Simulation summary

## NbNi<sub>3</sub> [Pmmn], under uniaxial strain of -1% in the [010] direction
DFT (PBEsol) results
min. optical phonon freq. at Γ (imag. as negative): 143.8 cm⁻¹

## LaCaAuAg [F-43m], on the lattice of SrCaAuAg
r2SCAN meta-GGA results
mean NN distance: 3.247 Å
⟨d<sub>NN</sub>⟩ (La site, 8-fold coordination): 3.247 Å

## CoC<sub>2</sub>N<sub>2</sub>S<sub>2</sub> [C2/m], P = 1 GPa
DFT-LDA results
total magnetic moment per atom: 0.12 μ_B/atom

## NbPt<sub>2</sub>Al [P4/mmm]
AM05 results
volume per atom: 14.9 Å³/atom

## AgAuN4Te2 [P-1], +0.75% uniaxial strain along [010]
HISS results
calculated band gap: 0.69 eV

## chalcopyrite ZnGeAs<sub>2</sub>, (001)-plane biaxial strain: +2.4%
PET-OMAD-S (machine-learned potential) results
volume per atom: 23.0 Å³/atom
expt.: unstrained ZnGeAs2 (I-42d): volume = 22.40 Å³/atom (diffraction)

## Ru2AlP [P4/mmm]
PET-MAD-S 1.6 (machine-learned potential) results
remark: without LO-TO splitting
top zone-centre optical mode: 413 cm⁻¹

## MgPdGa [P-6m2]
HSE12 results
min. optical phonon freq. at Γ (imag. as negative): 75.97 cm⁻¹

## MgVN<sub>2</sub> [R-3m]
PET-OMAD-S (machine-learned potential) results
volume per atom: 9.0 Å³/atom

## PdRuF<sub>6</sub> [R-3], +1% biaxial strain in (0001), no Poisson relaxation
DFT (PBEsol) results
remark: doubtful: two programs disagree under PBEsol
electronic DOS in a window of about ±0.2 eV centered on the Fermi energy: 0.788 states/eV per atom
E<sub>strain</sub>: 0.551 meV atom⁻¹

## PtGe<sub>2</sub> [Fm-3m], constrained to the PtSn<sub>2</sub> lattice
rev-vdW-DF2 results
min. optical phonon freq. at Γ (imag. as negative): 70.27 cm⁻¹

## BAlAs<sub>2</sub> [Pmm2], +3% biaxial strain in (001), no Poisson relaxation
SCAN+rVV10 results
calculated band gap: 0.59 eV

## ordered MgSe<sub>0.8</sub>Te<sub>0.2</sub> [R3m]
PET-OMat-S (machine-learned potential) results
formation enthalpy: -1.16 eV/atom

## SOBr<sub>2</sub> [P2<sub>1</sub>/m]
DD-RSH-CAM results
calculated minimum direct energy gap: 4.803 eV

## InAl<sub>3</sub>N<sub>2</sub>As<sub>2</sub> [P3m1], [1-100], [11-20] shear strain component = +2.4%
MACE-MPA-0 (machine-learned potential) results
E<sub>strain</sub>: 0.750 meV atom⁻¹
τ<sub>shear</sub>: 0.562 GPa

## ordered Sr<sub>0.75</sub>Ca<sub>1.25</sub>As [C2], [010], [001] shear strain component = +2.25%
MACE-MPA-0+D3(BJ) (machine-learned potential) results
min. optical phonon freq. at Γ (imag. as negative): 45.25 cm⁻¹